First-principles data

ZrTiS4 (space group P2/m) (+3% biaxial strain in the (100) plane) was studied in M08-SO, where its calculated VBM–CBM gap equals 3.69 eV.
ZnSnAsP (space group I212121) was studied in HSE, where its calculated VBM–CBM gap equals 1.18 eV.
Within LAK, Ta5AgIn4 (space group P4/mmm) (at 8 GPa) is found to have a calculated VBM–CBM gap of 0.00 eV.
Within HSE, In3AlN2As2 (space group Pmm2) (on the lattice of In3AlN2P2) is found to have a calculated VBM–CBM gap of 0.00 eV.
Pt1 Si1 (space group P6₃/mmc, hexagonal) was studied in HSE, where its calculated VBM–CBM gap equals 0.00 eV. When Pt1 Si1 (B31, Pnma) is measured, the band gap is 0 eV (a metal, no gap).
CaPdSn2 (space group Cmcm) (on the lattice of BaPdSn2) was studied in r²SCAN, where its calculated VBM–CBM gap equals 0.00 eV.
Within HSE, Cd1 Ga1 Mg1 Ti1 (space group Pmmm, orthorhombic) ((010) plane strained biaxially by -1%) is found to have a calculated VBM–CBM gap of 0.00 eV.
Within HISS, Cu4AlInS6 (space group Cm) (-1% uniaxial strain along [001]) is found to have a calculated VBM–CBM gap of 0.00 eV.
Sr2SbTaO6 (space group C2/m) (at 6 GPa) was studied in HSE06@PBE, where its calculated VBM–CBM gap equals 2.27 eV.
Within r²SCAN, CdZnS2 (space group P4/mmm) is found to have a calculated VBM–CBM gap of 0.00 eV.
Ge2 Ni4 Si2 Ti3 (space group Immm, orthorhombic) ((001) plane strained biaxially by -1%) was studied in r²SCAN, where its calculated VBM–CBM gap equals 0.00 eV.
Within DFT-LDA, B2 Mn1 (space group P6/mmm, hexagonal) (at the lattice parameters of NbB₂) is found to have a calculated VBM–CBM gap of 0.00 eV. Measurements on unstrained B2 Mn1 (P6/mmm) find a band gap of 0 eV (a metal, no gap).
Within mTASK, C₆H₅FN₂ (space group P1̄, triclinic) (pressurized to 6 GPa) is found to have a calculated VBM–CBM gap of 3.94 eV.
Within SOGGA11, Cd1 Pb3 Sn2 Te6 (space group C2/m, monoclinic) (pressurized to 1 GPa) is found to have a calculated VBM–CBM gap of 0.00 eV.
Ca3 S1 Te2 (space group P3̄m1, trigonal) was studied in M06-SX, where its calculated VBM–CBM gap equals 2.41 eV.
Te4 Ti3 (space group R3̄, rhombohedral) ((0001) plane strained biaxially by +1%) was studied in GGA-PBEsol, where its calculated VBM–CBM gap equals 0.00 eV.
NiAu4 (space group I4/mmm) was studied in r²SCAN, where its calculated VBM–CBM gap equals 0.00 eV.
Within GGA-PBEsol, Cu3 Ge1 O4 (space group I4̄2m, tetragonal) is found to have a calculated VBM–CBM gap of 0.00 eV.
Within GGA-PBEsol, Mg2SiS4 (space group P-3m1) is found to have a calculated VBM–CBM gap of 2.22 eV.
Mn1 Mo1 Ta2 (space group Fm3̄m, cubic) was studied in HSE, where its calculated VBM–CBM gap equals 0.00 eV.
Within HSEsol, Ge2 Hf1 O8 Ti1 (space group C2/m, monoclinic) (at the lattice parameters of HfSnGe₂O₈) is found to have a calculated VBM–CBM gap of 2.84 eV.
As2 Ba2 Mg1 (space group Cmc2₁, orthorhombic) was studied in HSE, where its calculated VBM–CBM gap equals 1.50 eV.
Within rev-vdW-DF2, MoW3S8 (space group Imm2) (-0.5% uniaxial strain along [100]) is found to have a calculated VBM–CBM gap of 0.92 eV. Experiment gives Mo0.25W0.75S2 (alloy, P63/mmc) an optical gap of 1.9 eV (1 layer, reflectance contrast at room temperature).
Within GW (G₀W₀@r2SCAN), C4H8N2O2Se (space group P-1) is found to have a calculated VBM–CBM gap of 4.97 eV.
Al2 As1 B3 P4 (space group R3m, rhombohedral) was studied in r2SCAN0, where its calculated VBM–CBM gap equals 2.06 eV.
gahnite (ZnAl₂O₄) (+3% [001]/[110] shear strain) was studied in HSE, where its calculated VBM–CBM gap equals 5.81 eV.
A sheet of PbFI (+2% uniaxial strain in its plane, at right angles to a shortest lattice vector) was studied in rMS-RPBEl, where its calculated VBM–CBM gap equals 2.59 eV.
C1 Ga2 Mo2 (space group P6₃/mmc, hexagonal) was studied in HSE, where its calculated VBM–CBM gap equals 0.00 eV. Experimentally, it has a band gap of 0 eV (metallic, no gap).
Within HSE, B1 N3 Zr4 (space group Pm3̄m, cubic) (pressurized to 2 GPa) is found to have a calculated VBM–CBM gap of 0.00 eV.
Au1 Pd12 Sn3 (space group P4/mmm, tetragonal) was studied in HSE, where its calculated VBM–CBM gap equals 0.00 eV.
Within MS1, C5 Si2 Ti1 W2 (space group P3m1, trigonal) is found to have a calculated VBM–CBM gap of 0.00 eV.
Within rMS-RPBEl, Ge2 Nb2 Si1 Ti3 Zr1 (space group Amm2, orthorhombic) ((010) plane strained biaxially by +2.4%) is found to have a calculated VBM–CBM gap of 0.00 eV.